crystal; symmetry; case; observed; method; remark; result
HfTiN2F2; P-4m2; -; -; rVV10; -; theoretical band gap 2.13 eV
tetragonal TiTaC₂; P4/mmm; -; -; DFT (r2SCAN); -; "density 9.814 g/cm³; mean distance to the nearest neighbour 2.200 Å; lattice constant a 3.118 Å; lattice constant c 4.400 Å; mean distance from the Ti site to its 6 nearest neighbours 2.203 Å"
trigonal NbMo₂; P3̄m1; ε_biax = +2.4% in the (0001) plane; -; DFT (r2SCAN); -; "lattice constant a 4.611 Å; lattice constant c 2.720 Å; density 9.443 g/cm³; mean distance to the nearest neighbour 2.720 Å; shortest distance from Mo to its first shell of neighbours 2.720 Å; longest distance from Mo to its first shell of neighbours 2.819 Å"
Y2InGa5; I4/mmm; on the lattice of Y2Al5In; -; MACE-MPA-0 (machine-learned potential); -; bulk modulus 66 GPa
tetragonal Ba₂LaTi₃O₈; P4/mmm; -; -; MACE-MPA-0 (machine-learned potential); -; volume 13.7 Å³/atom
cubic perovskite lead metastannate; -; uniaxial strain ε = -2% along [001]; unstrained PbSnO3 (phase not stated): density = 8.1 g/cm³; DFT-PBEsol; -; "density 9.263 g/cm³; mean distance to the nearest neighbour 2.190 Å; shortest distance from Sn to its first shell of neighbours 1.997 Å; longest distance from Sn to its first shell of neighbours 2.048 Å; mean transverse strain 0.527 %"
MoSi; Cmmm; -; -; MACE-MPA-0 (machine-learned potential); -; energy of formation -0.07 eV/atom
hexagonal LuMn₅; P6/mmm; lattice fixed to that of LuNi₅; -; DFT-PBE; -; "density of states within about 0.2 eV of the Fermi level 1.717 states/eV per atom; largest spin moment on one atom 0.787 μB"
tetragonal BaCaHfZrO₆; I4̄; (100)-plane biaxial strain: +1%, cell clamped out of plane; -; DFT (r2SCAN); doubtful; hole mass (harmonic mean over directions) 1.398 m_e
Sr3Ni2O5; Immm; +2.4% biaxial strain in the (100) plane, other dimensions held; -; PET-OMat-S (machine-learned potential); -; "energy relative to the unstrained cell 11.55 meV/atom; mean in-plane stress, positive in tension 5.151 GPa"
wurtzite zinc sulfide; -; (101̄0)-plane biaxial strain: +1.5%, cell clamped out of plane; "unstrained ZnS (phase not stated): electronic permittivity = 5.2 (optical dielectric constant); unstrained ZnS (zincblende, F-43m): refractive index = 2.36 (single crystal, n0)"; DFT-PBEsol; -; "lowest optical phonon at the zone centre (negative if imaginary) 71.39 cm⁻¹; mean electronic relative permittivity 6.008; long-wavelength refractive index (mean over directions) 2.451"
tetragonal ZrCd₂; I4/mmm; ε_biax = -3% in the (001) plane; -; DFT-PBEsol; -; lowest optical phonon at the zone centre (negative if imaginary) 88.97 cm⁻¹
orthorhombic KSbCrO₃; Imm2; -; -; hybrid DFT (HSE06); -; theoretical band gap 0.00 eV
BaEuPbP2; Cmc21; -; -; PBE+U; -; "lattice constant a 4.277 Å; lattice constant b 19.66 Å; lattice constant c 7.335 Å"
tetragonal CaPbTi₂O₆; P4/mmm; -; -; DFT-PBE; -; "density 6.018 g/cm³; mean distance to the nearest neighbour 2.112 Å; lattice constant a 3.925 Å; lattice constant c 7.863 Å; mean distance from the Ca site to its 12 nearest neighbours 2.736 Å"
Ni2GeSi; Pmc21; +1.2% biaxial strain in the (001) plane; -; rev-vdW-DF2; -; theoretical band gap 0.00 eV
cubic Pb₂NbSnO₆; Fm3̄m; -; -; DFT-PBE; -; energy of formation -1.59 eV/atom
wurtzite boron arsenide; P6₃mc; ε_biax = +2% in the (0001) plane; -; DFT-PBE; -; "energy relative to the unstrained cell 12.05 meV/atom; mean in-plane stress, positive in tension 6.682 GPa"
tetragonal Ni₃Fe; I4/mmm; uniaxial strain ε = -0.75% along [110]; -; MACE-MPA-0 (machine-learned potential); -; "energy relative to the unstrained cell 0.558 meV/atom; uniaxial stress, positive in tension -2.165 GPa"
WMoS4; P-6m2; -; WMoS4 (alloy, P63/mmc): smallest direct gap = 1.85 eV (photoluminescence); HSE06@PBE; -; theoretical smallest direct gap 2.083 eV
copper(I) bromide (CuBr); -; nanosheet; -; GFN1-xTB (tight binding); -; mean electron mass 0.81 m_e
Ge3Si; R3m; -; -; DFT (r2SCAN); -; volume 22.1 Å³/atom
α-Sr₃P₂O₈; R3̄m; -; -; DFT (r2SCAN); -; hole mass (harmonic mean over directions) 2.099 m_e
orthorhombic bismuth tantalate (BiTaO₄); Cmmm; P2/m symmetry prior to optimization; -; DFT-PBEsol; -; energy of formation -2.10 eV/atom
orthorhombic PtPdSi₂; Pmn2₁; -; -; DFT-PBEsol; -; volume 14.7 Å³/atom
trigonal Zr₂NbN₃; P3̄m1; ε_biax = +2% in the (0001) plane; -; DFT-PBE; -; density of states within about 0.2 eV of the Fermi level 0.373 states/eV per atom
Co3Cu2; P3m1; -1% biaxial strain in the (0001) plane; -; DFT-PBEsol; -; net moment 0.95 μB/atom
monoclinic SrGa₂As₂; P2₁/c; ε_biax = -2% in the (001) plane; -; DFT-PBEsol; -; "energy relative to the unstrained cell 3.494 meV/atom; mean in-plane stress, positive in tension -1.116 GPa"
tetragonal Pt₂ZnAg; P4/mmm; -; -; DFT-PBEsol; -; "elastic constant C33 235.5 GPa; elastic constant C44 82.52 GPa"
PtNi3Ge2Si2; Pm; -1.5% uniaxial strain along [001]; -; PET-OMat-S (machine-learned potential); -; volume 13.7 Å³/atom
hexagonal NbMoS₄; P6̄m2; uniaxial strain ε = -0.75% along [112̄0]; -; rev-vdW-DF2; -; "density of states within about 0.2 eV of the Fermi level 0.438 states/eV per atom; energy relative to the unstrained cell 0.553 meV/atom; uniaxial stress, positive in tension -1.322 GPa"
FePd; R-3m; -1% biaxial strain in the (10-10) plane; -; PET-OMat-S (machine-learned potential); -; "energy relative to the unstrained cell 2.288 meV/atom; mean in-plane stress, positive in tension -2.678 GPa"